First-principles data

When AgCu₈In₃ (R3m, No. 160) is calculated with PET-OMat-S (machine-learned potential) (remark: without LO-TO splitting), the highest-frequency Γ mode without LO–TO splitting is 293 cm^-1.
We ran PET-OMat-S (machine-learned potential) on ordered SrAuIn₀.₅Ga₂.₅ (C2, No. 5) (remark: without LO-TO splitting) and found that its highest-frequency Γ mode without LO–TO splitting is 185 cm^-1.
When TiNi₃SiGe (P6̄m2, No. 187) is calculated with rSCAN, the calculated band gap Eg is 0.00 eV.
When C4H4N8O2 (P21/c) (-1.2% uniaxial strain along [001]) is calculated with r²SCAN, the average electron effective mass is 5.10 m_0.
When PrNiSi (I4₁md, No. 109) is calculated with GGA-PBEsol, the atomic volume is 18.3 Å³ per atom.
We ran TPSS on SnTe2 (Pa-3) (started as pyrite) (remark: doubtful) and found that its electronic density of states near the Fermi level (within about 0.4 eV) is 0.542 states/eV per atom.
We ran OFR2 on CoPdS2 (P-6m2) and found that its formation energy per atom is -0.26 eV per atom.
We ran LDA on HfTiNbSn (P4mm, No. 99) and found that its formation energy per atom is -0.31 eV per atom.
We ran r²SCAN on ZrGaNi6 (P4/mmm) and found that its compression modulus is 194 GPa.
We ran r²SCAN on CaPd₃Si₂ (P6/mmm, No. 191) and found that its crystal density is 6.736 g/cm3, its mean nearest-neighbour distance is 2.606 Å, its unit-cell parameter a is 5.614 Å, its c is 3.753 Å and its ⟨d⟩ from the Pd site to its 8 NNs is 2.643 Å.
When NbMo8 (I4/mmm) (+1% biaxial strain in the (001) plane) is calculated with vdW-DF2, the electronic density of states near the Fermi level (within about 0.2 eV) is 0.590 states/eV per atom.
We ran LDA (VWN)+SOC on a free-standing 2D crystal of ZrSnSe₄ and found that its electronic density of states near the Fermi level (within about 0.2 eV) is 0.232 states/eV per atom.
When tungsten digermanide (I4/mmm, No. 139) (+1.2% isotropic strain within the (001) plane) is calculated with MS0, the electronic density of states near the Fermi level (within about 0.2 eV) is 0.235 states/eV per atom, the mean Fermi velocity ⟨vF⟩ is 4.453 10⁵ m/s, the strain energy is 4.966 meV/atom and the direction-averaged in-plane stress σip (positive for tension) is 5.013 GPa.
We ran GGA-PBEsol on LaCuF₆ (R3̄, No. 148) and found that its crystal density is 4.453 g/cm3, its mean nearest-neighbour distance is 1.951 Å, its unit-cell parameter a is 5.279 Å, its c is 14.67 Å and its ⟨d⟩ from the La site to its 6 NNs is 2.327 Å.
We ran GGA-PBEsol on ordered WRu₃Si₀.₅Ge₁.₅ (I4mm, No. 107) and found that its formation energy per atom is -0.25 eV per atom.
When SrTi₃O₇ (P2₁/m, No. 11) (-2% [100] uniaxial strain) is calculated with GGA-PBEsol, the average electron effective mass is 1.68 m_0.
When Ti₂SiWC₄ (P3m1, No. 156) is calculated with r²SCAN, the C33 is 358.6 GPa, the C44 is 44.66 GPa, the ν_VRH is 0.343, the longitudinal sound speed in the polycrystalline material is 7.015 km/s, the polycrystalline transverse sound velocity is 3.429 km/s and the θD from the mean sound velocity is 496.5 K.
We ran r²SCAN on Pd₇AuIn₄ (P6̄m2, No. 187) and found that its crystal density is 11.39 g/cm3, its mean nearest-neighbour distance is 2.696 Å, its unit-cell parameter a is 4.560 Å, its c is 11.34 Å and its average Pd-site bond length (first coordination sphere) is 2.928 Å.
We ran GFN1-xTB (tight binding) on PbTi₃O₇ (P2₁/m, No. 11) and found that its atomic volume is 10.7 Å³ per atom.
When Mg₃CuO₄ (Cmmm, No. 65) is calculated with WC, the magnetic moment is 0.12 μ_B/atom.
We ran PET-OMat-S (machine-learned potential) on Sn (P63/mmc) and found that its C44 is 15.75 GPa, its ν_VRH is 0.277, its empirical Vickers hardness estimate is 2.761 GPa, its longitudinal sound speed in the polycrystalline material is 3.325 km/s, its polycrystalline transverse sound velocity is 1.848 km/s and its θD from the mean sound velocity is 184.2 K. As measured, Sn (I41/amd) has a Vickers hardness of 7 kgf/mm², or 0.069 GPa (microhardness), a longitudinal speed of sound of 3380 m/s (293 K), a transverse speed of sound of 1.67 km/s (298 K) and a Debye temperature of 200 K (compiled low-temperature limit). As measured, Sn (beta (white tin), I41/amd) has a Poisson's ratio of 0.33.
When cassiterite (stannic oxide) is calculated with HSEsol, the calculated band gap Eg is 2.78 eV. Experiment gives it a band gap of 3.6 eV (bulk).
We ran HLE16 on scandium orthoniobate (Cmmm, No. 65) (+1.6% [100] uniaxial strain) and found that its calculated band gap Eg is 2.03 eV. In the lab, unstrained ScNbO4 (monoclinic wolframite-type, P2/c) shows a band gap of 4.8 eV (powder, UV-vis diffuse reflectance).
When alpha-cesium lead tribromide is calculated with GGA-PBEsol, the calculated band gap Eg is 1.38 eV.